DFT results

compound & symmetry & system & functional & remark & result & expt. \\
\hline
Sc2S3 & Fddd & (001) surface, 16.4 Å film & HSE06 hybrid DFT & - & calculated smallest direct gap 2.307 eV & bulk Sc2S3 (Fddd): band gap 2.8 eV \\
cubic KBaCoH$_{6}$ & F-43m, #216 & neutral $\mathrm{H_{i}}$ defect, 36-atom supercell & r²SCAN-L & - & net spin moment of the cell 1 μB; largest spin moment on one atom 0.598 μB & - \\
orthorhombic Sc$_{2}$ZrNiAu$_{2}$Al$_{3}$ & Amm2, #38 & (010) slab, 12.5 Å thick film & r2SCAN meta-GGA & - & density of states within about 0.2 eV of the Fermi level 0.676 states/eV per atom & - \\
tetragonal GdCo$_{9}$Si$_{2}$ & I4$_{1}$/amd, #141 & $\mathrm{Fe_{Co}}$ defect (12-fold site), site fraction 1/18 & r2SCAN meta-GGA & - & density of states within about 0.4 eV of the Fermi level 0.920 states/eV per atom; spin polarisation near the Fermi level -50.84 %; net spin moment of the cell 38.01 μB; largest spin moment on one atom 6.662 μB & - \\
hexagonal Co$_{2}$Al$_{5}$ & P6$_{3}$/mmc, #194 & $\mathrm{Ru_{Al}}$ defect (next to 6 Al and 6 Co), site fraction 1/20 & HSE06 hybrid DFT & - & substitution energy 1.13 eV & - \\
hexagonal Ca$_{3}$BSbO$_{3}$ & P6$_{3}$/mmc, #194 & $\mathrm{Cl_{O}}$ defect, site fraction 1/18 & r2SCAN meta-GGA & - & largest spin moment on one atom 0.030 μB & - \\
triclinic BiSe$_{2}$Cl$_{4}$ & P-1, #2 & - & r²SCAN+D3(BJ) & - & formation energy -0.77 eV per atom & - \\
SrBiO3 & R3 & - & r2SCAN meta-GGA & - & volume 16.5 Å³ per atom & SrBiO3 (P21/c): volume 15.38 Å³/atom (diffraction) \\
LiNbO3-type MgTiO$_{3}$ & R3c, #161 & $\mathrm{Ge_{Mg}}$ defect, site fraction 1/8 & TM & doubtful: it includes the strain energy of another functional's geometry & substitution energy 4.63 eV & - \\
InGa3AlP5 & Cm & (010) surface, 7.8 Å film & PBEsol+D3(BJ) & - & electron affinity 4.18 eV & - \\
cubic Laves phase TiCo$_{2}$ & - & $\mathrm{Cu_{Co}}$ defect, site fraction 1/16 & SevenNet-0 (machine-learned potential) & - & substitution energy 0.60 eV & - \\
rhombohedral MgAu$_{4}$Zn$_{2}$Al & R-3m, #166 & - & GGA-PBEsol & - & bulk modulus 124 GPa & - \\